{"formula": "PdAl", "sg": "P213", "case": "(210) surface, outer planes as cut: AlPd/Pd/Al/Al at depths of 0.0/0.2/0.3/0.4 Å", "xc": "optB88-vdW//rev-vdW-DF2", "remark": "not checked against measurements", "WF [eV]": 4.87}
{"formula": "orthorhombic HfSi (hafnium monosilicide)", "sg": "Pnma, No. 62", "case": "(101) face, outer planes as cut: Hf/Si/Si/Si at depths of 0.0/0.1/0.4/1.2 Å, axes: 6.9 × 3.8 × 5.2 Å", "xc": "r2SCAN+rVV10//rev-vdW-DF2", "remark": "not checked against measurements", "WF [eV]": 4.16}
{"formula": "tetragonal Pt₂Si (diplatinum silicide)", "sg": "I4/mmm, No. 139", "case": "(213) face, outer planes as cut: Pt/Si/Pt/Pt at depths of 0.0/0.3/0.7/1.3 Å, axes: 4.0 × 4.0 × 6.0 Å", "xc": "rev-vdW-DF2", "remark": "not checked against measurements", "WF [eV]": 5.34, "experimental value": "Pt2Si (I4/mmm): work function 5.6 eV"}
{"formula": "cubic Rh (rhodium)", "sg": "Fm-3m, No. 225", "case": "(223) face, vicinal to (111), no surface reconstruction", "xc": "GGA-PBEsol", "remark": "not checked against measurements", "WF [eV]": 5.09, "experimental value": "Rh (Fm-3m): work function 4.98 eV (thermionic emission)"}
{"formula": "Pd2Si", "sg": "P-62m", "case": "(10-11) surface, outer planes as cut: Si/Pd/Pd/Pd at depths of 0.0/0.2/0.7/1.0 Å", "xc": "optB88-vdW//rev-vdW-DF2", "remark": "not checked against measurements", "WF [eV]": 4.92, "experimental value": "Pd2Si (P-62m): work function 5.1 eV"}
{"formula": "cubic Cu (copper)", "sg": "Fm-3m, No. 225", "case": "(3 -1 1) face, vicinal to (100), no surface reconstruction", "xc": "RPBE on rescaled PBEsol geometries", "remark": "not checked against measurements", "WF [eV]": 4.21}
{"formula": "Ru(0001) with Mo in a quarter of its top layer", "xc": "RPBE", "remark": "the added element's arrangement is assumed", "WF [eV]": 4.78}
{"formula": "cubic Mo (molybdenum)", "sg": "Im-3m, No. 229", "case": "(5 5 -2) face, vicinal to (110), no surface reconstruction", "xc": "LDA on rescaled PBEsol geometries", "remark": "not checked against measurements", "WF [eV]": 4.43}
{"formula": "IrSi", "sg": "Pnma", "case": "(102) surface, outer planes as cut: Ir/Si/Si/Ir at depths of 0.0/0.1/0.4/0.5 Å, axes: 5.6 × 3.3 × 6.3 Å", "xc": "optB88-vdW//rev-vdW-DF2", "remark": "not checked against measurements", "WF [eV]": 5.14, "experimental value": "IrSi (Pnma): work function 5.08 eV (photoemission in UHV)"}
{"formula": "cubic RuSi (ruthenium monosilicide)", "sg": "Pm-3m, No. 221", "case": "(110) face", "xc": "optB88-vdW//rev-vdW-DF2", "remark": "not checked against measurements", "WF [eV]": 5.15}
{"formula": "cubic TiN (titanium nitride)", "sg": "Fm-3m, No. 225", "case": "(601) face, vicinal to (100), no surface reconstruction", "xc": "GGA-PBEsol", "remark": "not checked against measurements", "WF [eV]": 2.99, "experimental value": "TiN (Fm-3m): work function 4.6 eV"}
{"formula": "NiSi", "sg": "Pnma", "case": "(101) surface, outer planes as cut: Si/Ni/Ni/Ni2 at depths of 0.0/0.1/0.2/1.6 Å, axes: 5.2 × 3.4 × 5.6 Å", "xc": "optB88-vdW//rev-vdW-DF2", "remark": "not checked against measurements", "WF [eV]": 4.79, "experimental value": "NiSi (Pnma): work function 4.84 eV (approximate value)"}
{"formula": "2 ML of pseudomorphic Mo on Ta(110)", "xc": "GGA-PBEsol", "remark": "the added element's arrangement is assumed", "WF [eV]": 4.49}
{"formula": "NiSi₂ (nickel disilicide)", "case": "(132) face, structure: fluorite (C1), reconstruction: none, vicinal to: (111), terrace termination: full Si-Ni-Si layer, edge termination: second lowest in PBEsol energy at mid-range μ, least coordinated atom: Si (CN 5), Si surplus over bulk and terraces: 1 per period", "xc": "RPBE on rescaled PBEsol geometries", "remark": "not checked against measurements", "WF [eV]": 4.65}
{"formula": "cubic RhAl (rhodium aluminide)", "sg": "Pm-3m, No. 221", "case": "(211) face", "xc": "RPBE//rev-vdW-DF2", "remark": "not checked against measurements", "WF [eV]": 4.29}
{"formula": "Ti-substituted Ir(111) with 25% Ti in the first atomic layer", "xc": "RPBE", "remark": "the added element's arrangement is assumed", "WF [eV]": 5.06}
{"formula": "cubic CoSi (cobalt monosilicide)", "sg": "P2₁3, No. 198", "case": "(301) face, outer planes as cut: Si/Si/Si2/Co at depths of 0.0/0.1/0.3/0.6 Å", "xc": "r2SCAN+rVV10//rev-vdW-DF2", "remark": "not checked against measurements", "WF [eV]": 4.81, "experimental value": "CoSi (P213): work function 4.87 eV (polycrystal)"}
{"formula": "orthorhombic Ni₂Si (dinickel silicide)", "sg": "Pnma, No. 62", "case": "(101) face, outer planes as cut: Ni/Si/Si/Ni at depths of 0.0/0.3/1.1/1.3 Å, axes: 5.0 × 3.7 × 7.0 Å", "xc": "rev-vdW-DF2", "remark": "not checked against measurements", "WF [eV]": 4.65, "experimental value": "Ni2Si (Pnma): work function 4.94 eV"}
{"formula": "Al3Ta", "sg": "I4/mmm", "case": "(101) surface, outer planes as cut: Ta/Al/Al/Al at depths of 0.0/0.9/1.8/2.6 Å, axes: 3.8 × 3.8 × 8.6 Å", "xc": "rev-vdW-DF2", "remark": "not checked against measurements", "WF [eV]": 3.69, "experimental value": "Al3Ta (phase not stated): work function 3 eV (1500 K, approximate)"}
{"formula": "Al(111) with Si in a quarter of its top layer", "xc": "RPBE", "remark": "the added element's arrangement is assumed", "WF [eV]": 3.98}
{"formula": "cubic ZrC (zirconium carbide)", "sg": "Fm-3m, No. 225", "case": "(211) face, 15.4 Å slab, relaxed in the 1×1 cell, a cut that shares one atomic plane's atoms between the two sides, with C outermost on one side and Zr on the other", "xc": "r²SCAN", "remark": "may depend on the slab's thickness; a molecule has left the face, so the crystal has begun to decompose; r2SCAN probably overstates the clean faces' magnetism", "WF (on the side cut with C outermost) [eV]": 4.17, "WF (on the side cut with Zr outermost) [eV]": 3.12}
{"formula": "CoSi2", "case": "(153) surface, fluorite structure, unreconstructed, terrace ending in a whole Si-Co-Si layer, vicinal to (111), second lowest-energy edge termination in PBEsol at midway chemical potentials, whose least coordinated atom is Si with 5 neighbours, stoichiometric", "xc": "LDA on rescaled PBEsol geometries", "remark": "not checked against measurements", "WF [eV]": 5.16}
{"formula": "NbAl3", "sg": "I4/mmm", "case": "(103) surface, outer planes as cut: Nb/Al/Al/Al at depths of 0.0/0.6/1.2/1.7 Å, axes: 3.8 × 3.8 × 8.6 Å", "xc": "RPBE//rev-vdW-DF2", "remark": "not checked against measurements", "WF [eV]": 3.39}
{"formula": "orthorhombic TiSi (titanium monosilicide)", "sg": "Pnma, No. 62", "case": "(111) face, outer planes as cut: Si/Ti/Ti/Si at depths of 0.0/0.3/0.5/0.8 Å, axes: 6.5 × 3.6 × 5.0 Å", "xc": "RPBE//rev-vdW-DF2", "remark": "not checked against measurements", "WF [eV]": 3.94}
{"formula": "trigonal Ni₂Al₃", "sg": "P-3m1, No. 164", "case": "(11-20) face, axes: 4.0 × 4.0 × 4.9 Å", "xc": "r2SCAN+rVV10//rev-vdW-DF2", "remark": "not checked against measurements", "WF [eV]": 4.84}
{"formula": "W(110) under 3% of biaxial tension", "xc": "GGA-PBEsol", "WF [eV]": 4.80}
{"formula": "hexagonal TaSi₂ (tantalum disilicide)", "sg": "P6₄22, No. 181", "case": "(11-20) face, outer planes as cut: Si2/Ta2Si2/TaSi2/Si2 at depths of 0.0/0.1/1.3/2.4 Å", "xc": "RPBE//rev-vdW-DF2", "remark": "not checked against measurements", "WF [eV]": 4.07, "experimental value": "TaSi2 (P6422): work function 4.75 eV"}
{"formula": "Co(0001) under 3% of biaxial compression", "xc": "r2SCAN+rVV10", "WF [eV]": 5.22}
{"formula": "hexagonal Zn (zinc)", "sg": "P6₃/mmc, No. 194", "case": "(0001) face, slab t = 19.7 Å, (1×1) relaxed, layer spacing at cut d = 2.46 Å", "xc": "r²SCAN", "WF [eV]": 4.20, "experimental value": "Zn (hcp, P63/mmc): work function 4.24 eV (polycrystal)"}
{"formula": "CuAl", "sg": "C2/m", "case": "(310) surface, outer planes as cut: Cu/Al2/Al/Cu at depths of 0.0/0.4/0.5/0.9 Å, axes: 12.1 × 4.1 × 6.9 Å", "xc": "r2SCAN+rVV10//rev-vdW-DF2", "remark": "not checked against measurements", "WF [eV]": 4.57}
{"formula": "cubic CoAl (cobalt aluminide)", "sg": "Pm-3m, No. 221", "case": "(111) face, 16.3 Å thick slab with Al- and Co-terminated faces, cleaved between planes 0.81 Å apart, relaxed in a (1×1) surface cell", "xc": "r²SCAN", "remark": "r2SCAN probably overstates the clean faces' magnetism", "WF (on the side cut with Al outermost) [eV]": 4.68, "WF (on the side cut with Co outermost) [eV]": 3.88}
{"formula": "orthorhombic Rh₂Si", "sg": "Pnma, No. 62", "case": "(111) face, outer planes as cut: Rh/Rh/Si/Si at depths of 0.0/0.2/0.3/0.5 Å, axes: 5.5 × 3.9 × 7.4 Å", "xc": "rev-vdW-DF2", "remark": "not checked against measurements", "WF [eV]": 4.99}